Task: estimate the PET-OMat-S (machine-learned potential) result for tetragonal Zn2CdHgS4 (P-42m, No. 111).
Answer: volume per atom 23.2 A^3/atom

Measurements on unstrained Ni3Sn (P63/mmc) find a volume of 12.89 Å³/atom (diffraction).
Q: What does MACE-MPA-0 (machine-learned potential) give for hexagonal Ni3Sn (P63/mmc, No. 194) (-2.4% axial strain in the [1-100] direction)?
A: The volume per atom is 12.8 A^3/atom.

Task: estimate the HSE06 result for monoclinic ZnPb3S4 (C2/m, No. 12) (remark: doubtful: it relaxed to a cell whose proportions differ from the given one's by over 8%).
Answer: volume per atom 26.0 A^3/atom

Task: estimate the r2SCAN result for tetragonal WRh2Al (P4/mmm, No. 123).
Answer: volume per atom 13.9 A^3/atom

Task: estimate the MACE-MPA-0 (machine-learned potential) result for hexagonal Ta4InC2P (P-6m2, No. 187).
Answer: volume per atom 14.6 A^3/atom

In the lab, Au (Fm-3m) shows a volume of 16.88 Å³/atom (293 K, diffraction).
Q: What does EAM (force field) give for rhombohedral gold (Au) (R-3m, No. 166)?
A: The volume per atom is 16.8 A^3/atom.

Task: estimate the HISS+SOC result for tetragonal MgHg4STe4 (I-4m2, No. 119) (4.5 GPa).
Answer: volume per atom 29.7 A^3/atom

Task: estimate the HSE03 result for orthorhombic MgHfAg4 (Cmmm, No. 65).
Answer: volume per atom 18.3 A^3/atom